DFT results

According to LDA, Zn4TeSe3 in P-43m has an electron effective mass of 0.06 m_0.

At the PET-OMat-S (machine-learned potential) level, TiVO4 in Pc (+2.25% shear strain between [001] and [010]) shows a strain energy per atom of 1.631 meV atom⁻¹ and a shear component of the stress tensor of 3.063 GPa.

According to PBE, TiGeO4 in F-43m (remark: doubtful) has a harmonic average of the effective mass of holes over crystal directions of 2.290 m_0.

According to HSE06@PBE, Na6AsPO8 in P23 (at 5 GPa) has a calculated band gap of 5.62 eV.

According to SevenNet-0 (machine-learned potential), AlInO3 in R32 has a formation energy of -2.23 eV/atom.

At the PBEsol level, Pd5PtMn2 in P4/mmm (under biaxial strain of +1.6% in the (110) plane, other dimensions fixed) shows an avg. NN distance r_NN of 2.721 angstrom, a shortest center-to-vertex distance in the Pt coordination polyhedron of 2.721 angstrom and a longest Pt bond length in the first coordination shell of 2.765 angstrom.

According to PBE, BiGaMo6 in Pm-3 has a formation energy of 0.19 eV/atom.

At the PBE level, NiAs2 (nickel diarsenide) in Fm-3m shows a formation energy of -0.13 eV/atom.

At the PBE level, NiCoW2 in Pmmm (+1.5% (001) biaxial strain) shows an average DOS within approximately ±0.2 eV of the Fermi level of 0.754 states/eV per atom, a Fermi-surface average of v_F of 3.643 10⁵ m/s, a strain energy per atom of 9.588 meV atom⁻¹ and a half-trace of the in-plane stress tensor (compression negative) of 7.855 GPa.

According to PBE+D4, Zn3MgO4 in P3m1 (-2% uniaxial strain parallel to [0001]) has a calculated band gap of 1.16 eV. Measurements on Mg0.25Zn0.75O (alloy, wurtzite, P63mc) find a band gap of 3.8 eV (film, 300 K, optical absorption).

According to HSE03, an atomically thin sheet of Sn3ZrS7Se has a calculated band gap of 1.21 eV.

According to PBEsol, Ta2O5 (tantala) in Pbam (remark: doubtful: it includes the strain energy of another functional's geometry) has a formation energy of -2.79 eV/atom. Experiment gives Ta2O5 (phase not stated) a formation enthalpy of -3.09 eV/atom (298 K).

According to PET-OMat-S (machine-learned potential), Nb4C3Si in P6_3/mmc has a volume of 12.8 Å³ per atom.

According to PBEsol, Zn2MgO3 in Cc (-3% uniaxial strain parallel to [001]) has a harmonic average of the effective mass of holes over crystal directions of 0.753 m_0, a strain energy per atom of 3.931 meV atom⁻¹ and a longitudinal stress in uniaxial tension (+) or compression (−) of -3.363 GPa.

According to PBE, PbGaTa6 in Pm-3 (at the lattice parameters of V6GaPb) has a calculated band gap of 0.00 eV.

At the LDA level, Al2InP3 in P3m1 (at the lattice parameters of InAl2As3) shows a Voigt–Reuss–Hill shear modulus of 39.58 GPa, a polycrystalline Young's modulus (Hill) of 93.95 GPa, a C11 of 107.9 GPa, a C12 of 24.13 GPa and a C13 of 17.21 GPa.